Q: What does GGA-PBE give for SrMnCO$_{2}$ [Pmmm] (+2% uniaxial strain along [100])?
A: The electronic density of states near the Fermi level (within about 0.4 eV) is 0.317 states/eV per atom and the maximum site-projected spin moment is 1.890 Bohr magnetons.

Q: What does WC give for trinickel boride [Pnma]?
A: The electronic density of states near the Fermi level (within about 0.4 eV) is 0.910 states/eV per atom.

Q: What does GGA-PBE give for SbGaNAs [Pm]?
A: The electronic density of states near the Fermi level (within about 0.4 eV) is 0.215 states/eV per atom.

Q: What does r²SCAN give for VGaC2 [P3m1] (under biaxial strain of +1% in the (0001) plane) (remark: doubtful: the average over energy may be far from the value at the Fermi level itself, and can even change the other way)?
A: The electronic density of states near the Fermi level (within about 0.4 eV) is 0.319 states/eV per atom.

Task: estimate the GGA-PBEsol result for Ti2V2CN [C2/m] (-0.5% biaxial strain in the (001) plane).
Answer: electronic density of states near the Fermi level (within about 0.4 eV) 0.610 states/eV per atom, strain energy per atom 0.916 meV per atom and average in-plane stress (tensile positive) -2.510 GPa

Q: What does GGA-PBEsol give for In$_{3}$Al$_{3}$N$_{5}$P [P3m1] (+1.6% biaxial strain in the (0001) plane)?
A: The electronic density of states near the Fermi level (within about 0.4 eV) is 0.125 states/eV per atom and the average in-plane stress (tensile positive) is 1.768 GPa.

Q: What does r²SCAN+SOC give for Hf$_{2}$W$_{5}$N$_{7}$ [C2/m]?
A: The electronic density of states near the Fermi level (within about 0.4 eV) is 0.349 states/eV per atom.

Q: What does GGA-PBE give for MgCu$_{5}$O$_{6}$ [Cm]?
A: The electronic density of states near the Fermi level (within about 0.4 eV) is 0.953 states/eV per atom, the spin polarization near E$_{F}$ is -11.39 % and the maximum site-projected spin moment is 0.328 Bohr magnetons.

Task: estimate the r²SCAN+rVV10 result for beta-pyrochlore RbOs$_{2}$O$_{6}$.
Answer: electronic density of states near the Fermi level (within about 0.4 eV) 0.590 states/eV per atom

Task: estimate the LDA result for Ta$_{2}$Si$_{2}$CGe$_{3}$ [Cmm2] (at 12 GPa).
Answer: electronic density of states near the Fermi level (within about 0.4 eV) 0.391 states/eV per atom

Task: estimate the GGA-PBEsol result for TiV2NbO8 [Pm] (+2% biaxial strain in the (010) plane, other dimensions held).
Answer: electronic density of states near the Fermi level (within about 0.4 eV) 0.379 states/eV per atom, spin polarization near E$_{F}$ 82.11 %, maximum site-projected spin moment 1.329 Bohr magnetons, strain energy per atom 10.32 meV per atom and average in-plane stress (tensile positive) 5.107 GPa

Task: estimate the GGA-PBEsol result for GeS2 [Pa-3].
Answer: electronic density of states near the Fermi level (within about 0.4 eV) 0.409 states/eV per atom

Q: What does GGA-PBEsol give for YSc$_{5}$N$_{6}$ [P$\bar{3}$m1]?
A: The electronic density of states near the Fermi level (within about 0.4 eV) is 0.044 states/eV per atom.

Task: estimate the r²SCAN result for GaVTe4 [P2/m] (-1.5% uniaxial strain along [001]).
Answer: electronic density of states near the Fermi level (within about 0.4 eV) 0.465 states/eV per atom and maximum site-projected spin moment 1.665 Bohr magnetons

Task: estimate the PBE+D3(BJ) result for MoReS$_{4}$ [P$\bar{3}$m1] (at 1 GPa).
Answer: electronic density of states near the Fermi level (within about 0.4 eV) 0.441 states/eV per atom

Task: estimate the r²SCAN result for Ti$_{6}$TaVC$_{4}$ [Cm] (at 6 GPa).
Answer: electronic density of states near the Fermi level (within about 0.4 eV) 0.576 states/eV per atom

Task: estimate the LDA result for TaReS4 [P-3m1] (at 6 GPa).
Answer: electronic density of states near the Fermi level (within about 0.4 eV) 0.688 states/eV per atom

Task: estimate the revPBE result for HfMoGe$_{2}$ [Immm].
Answer: electronic density of states near the Fermi level (within about 0.4 eV) 0.532 states/eV per atom

Task: estimate the GGA-PBEsol result for BaPb$_{3}$Al$_{2}$Bi$_{2}$O$_{12}$ [I4mm] (remark: doubtful).
Answer: electronic density of states near the Fermi level (within about 0.4 eV) 0.102 states/eV per atom

Q: What does GGA-PBEsol give for PdCo [P$\bar{3}$m1] (remark: not the ground state)?
A: The electronic density of states near the Fermi level (within about 0.4 eV) is 1.059 states/eV per atom and the maximum site-projected spin moment is 1.864 Bohr magnetons.
Measurements on Co0.5Pd0.5 (alloy, Fm-3m) find an ordered moment of 1.97 μB (for Co, magnetic diffuse neutron scattering).

Q: What does revTPSS give for Ag$_{12}$Sn$_{3}$Sb [Pmm2] (-4.5% uniaxial strain along [100], other dimensions held)?
A: The electronic density of states near the Fermi level (within about 0.4 eV) is 0.245 states/eV per atom.

Q: What does rev-vdW-DF2 give for Sn2Mo2SSe7 [P3m1] (+1.6% biaxial strain in the (11-20) plane)?
A: The electronic density of states near the Fermi level (within about 0.4 eV) is 0.388 states/eV per atom, the strain energy per atom is 2.718 meV per atom and the average in-plane stress (tensile positive) is 1.140 GPa.

Q: What does PBE+SOC give for Ti2SnMoS8 [C2/m] (+1.8% shear strain between [010] and [100])?
A: The electronic density of states near the Fermi level (within about 0.4 eV) is 0.407 states/eV per atom.

Task: estimate the rev-vdW-DF2 result for ordered NbS$_{0.25}$Se$_{1.75}$ [P3m1] (remark: doubtful).
Answer: electronic density of states near the Fermi level (within about 0.4 eV) 0.698 states/eV per atom

Q: What does GGA-PBEsol give for NbMoN$_{2}$ [P$\bar{3}$m1] (P-3m1 order with 62% unlike pairs)?
A: The electronic density of states near the Fermi level (within about 0.4 eV) is 0.429 states/eV per atom.

Task: estimate the GGA-PBE result for Ca$_{2}$MgPbGe$_{2}$ [I$\bar{4}$].
Answer: electronic density of states near the Fermi level (within about 0.4 eV) 0.324 states/eV per atom and relative energy taking the P$\bar{4}$m2 atomic ordering with 100% unlike-species pairs as zero 47.18 meV per atom

Task: estimate the GGA-PBEsol result for TiNiSi$_{4}$ [P2/c].
Answer: electronic density of states near the Fermi level (within about 0.4 eV) 0.348 states/eV per atom

Task: estimate the GGA-PBE result for ordered PdSi$_{0.25}$Ge$_{0.75}$ [P2$_{1}$/m] (at 3 GPa).
Answer: electronic density of states near the Fermi level (within about 0.4 eV) 0.278 states/eV per atom

Q: What does PBE+D3(BJ) give for ordered PtTe$_{0.5}$Se$_{1.5}$ [P2/m] (+2% biaxial strain in the (001) plane) (remark: doubtful)?
A: The electronic density of states near the Fermi level (within about 0.4 eV) is 0.293 states/eV per atom.

Q: What does r²SCAN give for Sn2SSe3 [P-3m1] (on the lattice of Mo2SSe3) (remark: doubtful)?
A: The electronic density of states near the Fermi level (within about 0.4 eV) is 0.553 states/eV per atom.

Q: What does SCAN give for NbW$_{2}$MoSi$_{8}$ [P2/m]?
A: The electronic density of states near the Fermi level (within about 0.4 eV) is 0.223 states/eV per atom.

Q: What does LDA give for CoNi$_{4}$Si$_{10}$ [I4/m] (+2% biaxial strain in the (001) plane, other dimensions held)?
A: The electronic density of states near the Fermi level (within about 0.4 eV) is 0.255 states/eV per atom.